wurtz-stannite Cu₂HgSiSe₄, Sn replacing Si (Sn(Si)), 1 of 4 replaced; LDA (remark: doubtful: it includes the strain energy of another functional's geometry); substitution energy: 0.4 eV
Ca₄MgAg [P4/mmm, #123], Li replacing Ag (Li(Ag)), 1 of 4 replaced; rev-vdW-DF2 (remark: doubtful: it includes the strain energy of another functional's geometry); substitution energy: 0.7 eV
CaInN [P4/nmm, #129]; r2SCAN; density of states within about 0.4 eV of the Fermi level: 0.141 states/eV per atom
Cu7IrAl8O16 [C2/m], middle pair; HSE06; calculated widest gap near the Fermi level: 0.948 eV; calculated gap between filled and empty levels: 0.570 eV; net spin moment of the cell: 4 μB; largest spin moment on one atom: 0.904 μB
La₂Ag₄InGa₃ [P4̄m2, #115], Si replacing In (Si(In)), 1 of 4 replaced; r²SCAN+SOC; density of states within about 0.4 eV of the Fermi level: 0.537 states/eV per atom
Ta5W4Al [P4/mmm], (110) surface, 9.2 Å film; GAM (remark: doubtful); density of states within about 0.2 eV of the Fermi level: 0.775 states/eV per atom
Zr6GaBi2 [P-62m]; HSE12s; volume: 23 Å³/atom
HfTaSnSe₆ [P3m1, #156], Bi replacing Sn (Bi(Sn)), 1 of 4 replaced; rev-vdW-DF2; substitution energy: 1.0 eV
TaW₃S₂Se₆ [P6̄m2, #187]; GFN1-xTB (tight binding); density of states within about 0.4 eV of the Fermi level: 0.267 states/eV per atom
hexagonal-diamond Ge [P63/mmc], N substituting for Ge, 1 in 48; r2SCAN (remark: doubtful); substitution energy: 2.3 eV
Ti₂TaAlC₂ [P3̄m1, #164]; BEEF-vdW (remark: doubtful: it includes the strain energy of another functional's geometry); energy of formation: -0.8 eV/atom
Sc6PtTe2 [P-62m], (10-10) surface, 20.1 Å film; r²SCAN+SOC; work function: 3.3 eV
HfZr₂Ti₂N₅(001) slab [Immm, #71], thickness t = 15.6 Å; WC (remark: doubtful); density of states within about 0.2 eV of the Fermi level: 0.460 states/eV per atom
CsGaSe₂(001) slab [C2/c, #15], thickness t = 11.3 Å; LDA; electron affinity: 2.8 eV
LiTlZnSe₂ [C2/m, #12]; PET-MAD-S 1.6 (machine-learned potential); volume: 24 Å³/atom
SnGeSeTe(010) slab [Cc, #9], thickness t = 4.2 Å; PBEsol; ionization energy: 4.7 eV
AgCu₄(110) slab [I4/mmm, #139], thickness t = 5.6 Å; HSE06; work function: 4.4 eV
ZrTi₃Fe₄ [P4/mmm, #123], neutral Fe vacancy (V(Fe)), 32 atoms per supercell, pure elements as reference; vdW-DF-cx (remark: doubtful: it includes the strain energy of another functional's geometry); defect formation energy: 1.6 eV
Tl₂ZnSiTe₄(100) slab [I4̄2m, #121], thickness t = 4.2 Å; HSE06; surface energy: 0.2 J/m2
Ru₅Co₇ [P3m1, #156]; MACE-MPA-0 (machine-learned potential); shear modulus (Hill average): 123.5 GPa; Young's modulus (Hill average): 314.8 GPa; elastic constant C11: 427.7 GPa; elastic constant C12: 156.1 GPa; elastic constant C13: 124.2 GPa; elastic constant C33: 426.0 GPa
IrNi₅Zn₄(101) slab [P4/mmm, #123], thickness t = 7.8 Å; LDA; density of states within about 0.2 eV of the Fermi level: 0.804 states/eV per atom
Ti2TaFe [P4/mmm], (110) surface, 12.6 Å film; PBEsol; surface energy: 2.4 J/m2
orthorhombic SrCuO₂(100) slab, thickness t = 8.9 Å; HISS; calculated band gap: 0.0 eV; vs expt.: bulk SrCuO2 (Cmcm): band gap 1.42 eV (single crystal, 300 K, polarized absorption)
Hf₂ZrTiO₈ [P4̄2m, #111], neutral Zr self-interstitial (Zrᵢ), 24 atoms per supercell, pure elements as reference; r²SCAN+D3(BJ); defect formation energy: 1.2 eV